First-principles data

crystal; symmetry; case; method; remark; result; observed
Sc4InAlN6; P3m1; -; hybrid DFT (HSE06); -; "calculated maximum gap around the Fermi energy 1.667 eV; calculated E_LUMO − E_HOMO 1.667 eV"; -
BePbZn6S8; Cm; neutral Be-on-Zn antisite (site 1 of 6), 32-atom cell; r2SCAN+rVV10; -; "calculated maximum gap around the Fermi energy 1.060 eV; calculated E_LUMO − E_HOMO 1.060 eV"; -
AlB2As3; I-4m2, No. 119; Pb at the Al position, 1 of 9 replaced; hybrid DFT (HSE06); -; "calculated maximum gap around the Fermi energy 0.714 eV; calculated E_LUMO − E_HOMO 0.000 eV"; -
Ta2O5; Cmmm, No. 65; -; DD-RSH-CAM; -; "calculated maximum gap around the Fermi energy 4.731 eV; calculated E_LUMO − E_HOMO 4.731 eV"; Ta2O5 (phase not stated): band gap = 4.2 eV (300 K)
LuOBr; -; two-dimensional (2D) nanosheet; HSE12s; -; "calculated maximum gap around the Fermi energy 5.236 eV; calculated E_LUMO − E_HOMO 5.236 eV"; -
Na3CrCl6; P-31c, No. 163; Br at the Cl position, 1 of 24 replaced; hybrid DFT (HSE06); -; "calculated maximum gap around the Fermi energy 4.046 eV; calculated E_LUMO − E_HOMO 4.046 eV; net spin magnetisation per cell 12 μB; max. atomic spin moment m_s 2.898 μB"; -
Mn2FeTaO6; R3; neutral Mn-on-Fe antisite, 40-atom cell; r2SCANh; -; "calculated maximum gap around the Fermi energy 1.181 eV; calculated E_LUMO − E_HOMO 1.181 eV; net spin magnetisation per cell 21 μB; max. atomic spin moment m_s 4.319 μB"; -
InGa5S6; P3m1, No. 156; Ge at the In position, 1 of 4 replaced; HSE06+D3(BJ); doubtful; "calculated maximum gap around the Fermi energy 1.096 eV; net spin magnetisation per cell 0.500 μB; max. atomic spin moment m_s 0.103 μB"; -
Mg2HgSe3; Cc, No. 9; Tl at the Hg position, 1 of 6 replaced; DFT-PBEsol; -; "calculated maximum gap around the Fermi energy 0.903 eV; calculated E_LUMO − E_HOMO 0.000 eV"; -
triclinic La2W2O9; -; Pr at the La position (site 1 of 2), 1 of 4 replaced; hybrid DFT (HSE06); doubtful; "calculated maximum gap around the Fermi energy 4.284 eV; calculated E_LUMO − E_HOMO 4.284 eV; net spin magnetisation per cell 2 μB; max. atomic spin moment m_s 1.897 μB"; -
chalcopyrite CdSiAs2; I-42d, No. 122; -; DSH; -; "calculated maximum gap around the Fermi energy 1.487 eV; calculated E_LUMO − E_HOMO 1.487 eV"; band gap = 1.55 eV
Cd3Se2Te; Fdd2; P substituting for Se (site 2 of 3), 1 in 8; hybrid DFT (HSE06); -; "calculated maximum gap around the Fermi energy 1.245 eV; calculated E_LUMO − E_HOMO 0.000 eV"; -
rock-salt ScN; Fm-3m, No. 225; Se at the Sc position, 1 of 27 replaced; hybrid DFT (HSE06); -; "calculated maximum gap around the Fermi energy 1.002 eV; calculated E_LUMO − E_HOMO 0.000 eV"; undoped ScN (Fm-3m): band gap = 0.9 eV
GeSi2N4; P2_1/m, No. 11; Sn at the Si position (site 1 of 2), 1 of 8 replaced; hybrid DFT (HSE06); -; "calculated maximum gap around the Fermi energy 4.716 eV; calculated E_LUMO − E_HOMO 4.716 eV"; -
alpha-NiMoO4; -; -; PBE0-1/3; -; "calculated maximum gap around the Fermi energy 5.604 eV; calculated E_LUMO − E_HOMO 5.604 eV; max. atomic spin moment m_s 1.753 μB"; band gap = 2.2 eV, ordered moment = 1.62 μB (for Ni, 1.5 K, neutron powder diffraction)
MoO3-II; P21/m; -; DD-r2SCANH; -; "calculated maximum gap around the Fermi energy 3.859 eV; calculated E_LUMO − E_HOMO 3.859 eV"; MoO3 (orthorhombic alpha-MoO3, Pnma): band gap = 3.2 eV
β-AgAlO2; -; As at the Al position, 1 of 8 replaced; HSEsol; -; "calculated maximum gap around the Fermi energy 1.999 eV; calculated E_LUMO − E_HOMO 1.999 eV"; undoped AgAlO2 (Pna21): band gap = 2.95 eV (powder)
La2MoO6; I41/acd; W substituting for Mo, 1 in 4; GW (G₀W₀@PBEsol); -; "calculated maximum gap around the Fermi energy 4.646 eV; calculated E_LUMO − E_HOMO 4.646 eV"; La2MoO6 (I41/acd): optical gap = 3.65 eV (at an unstated temperature, by reflection spectroscopy, on a powder)
MgCd5S5Se; P3m1, No. 156; I at the Se position, 1 of 4 replaced; DFT (r2SCAN); -; "calculated maximum gap around the Fermi energy 1.624 eV; calculated E_LUMO − E_HOMO 0.000 eV"; -
CuMoO4-III; P-1, No. 2; Cl at the O position (next to 1 Cu and 2 Mo), x_Cl = 6.25%; DFT (r2SCAN); not the ground state; "calculated maximum gap around the Fermi energy 0.788 eV; calculated E_LUMO − E_HOMO 0.000 eV"; -
NiTe2V2O10; P-1, No. 2; neutral O vacancy (next to 1 Te and 2 V), 30-atom supercell; hybrid DFT (HSE06); -; "calculated maximum gap around the Fermi energy 1.933 eV; calculated E_LUMO − E_HOMO 1.933 eV; net spin magnetisation per cell 4 μB; max. atomic spin moment m_s 1.707 μB"; -
1T-PtS2; -; Ni at the Pt position, 1 of 9 replaced; r2SCAN+rVV10; -; "calculated maximum gap around the Fermi energy 0.491 eV; calculated E_LUMO − E_HOMO 0.491 eV"; undoped PtS2 (P-3m1): band gap = 0.95 eV
Sn2PtS2Se4; P3m1, No. 156; neutral S vacancy (next to 3 Sn), 36-atom supercell; hybrid DFT (HSE06); -; "calculated maximum gap around the Fermi energy 0.983 eV; calculated E_LUMO − E_HOMO 0.983 eV"; -
BaCO3; Ama2, No. 40; Na at the Ba position, 1 of 6 replaced; hybrid DFT (HSE06); -; "calculated maximum gap around the Fermi energy 5.396 eV; calculated E_LUMO − E_HOMO 0.192 eV; net spin magnetisation per cell 1 μB; max. atomic spin moment m_s 0.151 μB"; -
CsInBr3; P-1; -; B1WC; -; "calculated maximum gap around the Fermi energy 3.741 eV; calculated E_LUMO − E_HOMO 3.741 eV"; -
Li2CoGeS4; Pc, No. 7; -; hybrid DFT (HSE06); -; "calculated maximum gap around the Fermi energy 2.858 eV; calculated E_LUMO − E_HOMO 2.858 eV; max. atomic spin moment m_s 2.545 μB"; -
wolframite-type MgWO4; P2/c; -; hybrid DFT (HSE06); -; "calculated maximum gap around the Fermi energy 4.883 eV; calculated E_LUMO − E_HOMO 4.883 eV"; band gap = 4.95 eV (77 K, excitation threshold of thermally stimulated luminescence)
SnPtS4; P-3m1, No. 164; neutral S vacancy (site 1 of 4), 36-atom supercell; r2SCAN+D3(BJ); -; "calculated maximum gap around the Fermi energy 0.821 eV; calculated E_LUMO − E_HOMO 0.821 eV"; -
BaSrW2O8; I-4m2, No. 119; neutral O vacancy (site 2 of 2), 36-atom supercell; LAK; doubtful; calculated maximum gap around the Fermi energy 2.592 eV; -
Li6UO6; R-3m; N substituting for O, 1 in 24; DFT (r2SCAN); -; "calculated maximum gap around the Fermi energy 1.232 eV; calculated E_LUMO − E_HOMO 0.838 eV"; -
Si4C; C2, No. 5; P at the Si position (site 4 of 5), 1 of 32 replaced; GFN1-xTB (tight binding); doubtful; calculated maximum gap around the Fermi energy 0.648 eV; Si0.8C0.2 (alloy, amorphous): band gap = 2.0 eV (film, plasma-deposited from SiH4 and C2H4)
Ba2F2BrI; P4mm, No. 99; neutral Br vacancy, 24-atom supercell; DD-r2SCANH; -; "calculated maximum gap around the Fermi energy 4.254 eV; calculated E_LUMO − E_HOMO 2.016 eV; net spin magnetisation per cell 1 μB; max. atomic spin moment m_s 0.019 μB"; -